Calculated properties

MACE-MPA-0 (machine-learned potential) predicts that CsRbSrSe2O8 in R3m has an ω_max(Γ) of the simulation cell of 832.6 cm^-1. HSE gives MgPt2In in P4/mmm an elastic Debye temperature θ_D of 289.9 K. r²SCAN gives Ag3AlGa2O6 in C2/m a total (electronic + ionic) dielectric constant of 10.4. HSE gives TiRuRh2 in P4/mmm (remark: without LO-TO splitting) a highest Γ-point phonon frequency of 224 cm^-1. PET-OMat-S (machine-learned potential) predicts that MgWSe4 in P2/c (remark: without LO-TO splitting) has a highest Γ-point phonon frequency of 258 cm^-1. r²SCAN predicts that WTi2ZrC4 in R3m has an enthalpy of formation of -0.77 eV atom⁻¹. GGA-PBEsol gives CaYSe2 in P4/mmm an electronic density of states near the Fermi level (within about 0.2 eV) of 0.295 states/eV per atom, an average v_F of 7.929 10⁵ m/s, a Hill-averaged shear modulus G_H of 43.08 GPa, an aggregate Young's modulus Y (VRH) of 107.2 GPa, an elastic tensor component C11 of 123.1 GPa and an elastic tensor component C12 of 70.80 GPa. r²SCAN gives Cu7Si in Fm-3m (+1% uniaxial strain along [110], other dimensions held) a mean nearest-neighbour distance of 2.534 angstrom, a shortest Si–neighbor distance in the first coordination shell of 2.534 angstrom and a longest center-to-vertex distance in the Si coordination polyhedron of 2.560 angstrom. rMS-RPBEl gives AgPdO2 in Pmmm a theoretical E_gap of 0.00 eV. SevenNet-0 (machine-learned potential) gives Ca3Cd2P4 in C2/m a Hill-averaged shear modulus G_H of 18.98 GPa, an aggregate Young's modulus Y (VRH) of 50.99 GPa, a VRH Poisson's ratio of 0.344, an isotropic aggregate V_P of 4.570 km s⁻¹, a polycrystalline shear wave velocity of 2.232 km s⁻¹ and an elastic Debye temperature θ_D of 263.6 K. r2SCAN+D3(BJ) gives MgCd4Hg3Te8 in P3m1 an average volume per atom of 34.6 Å³ per atom. r²SCAN gives Cs2BiSbN2 in Cm an electronic density of states near the Fermi level (within about 0.4 eV) of 0.615 states/eV per atom, an ω_max(Γ) of the simulation cell of 2041 cm^-1 and a mixing enthalpy with respect to C2/m CsBiN and C2/m CsSbN of -3.011 meV atom⁻¹. vdW-DF3-opt2 gives Cu2ZnCdV2O8 in C2/m (+4.5% equibiaxial strain in (001)) a theoretical E_gap of 1.31 eV. HSE gives Rh2O3(II)-type Ga2O3 (remark: without LO-TO splitting) a highest Γ-point phonon frequency of 741 cm^-1. In experiments on Ga2O3 (monoclinic beta, C2/m), the highest zone-centre phonon is 766.9 cm⁻¹ (single crystal, 293 K, polarized micro-Raman). optB88-vdW gives YAlHfN2 in C2/m (remark: doubtful: it includes the strain energy of another functional's geometry) an enthalpy of formation of -1.44 eV atom⁻¹. r²SCAN gives Ca2Zn3Se5 in R3m a mass per unit volume of 4.112 g/cm^3, a mean nearest-neighbour distance of 2.544 angstrom, a cell length a of 4.183 angstrom, a unit cell dimension c of 53.66 angstrom and a mean Ca-site bond distance (CN = 4) of 2.767 angstrom.